DFT results

[DFT-PBEsol] ZrTiSi2 in P21/m, +2% biaxial strain in the (100) plane: V/N = 16 Å3/atom
[DFT-PBE] α-quartz GeO₂ in P3₂21, trigonal: V/N = 14 Å3/atom; vs lab value: volume 13.53 Å³/atom (diffraction)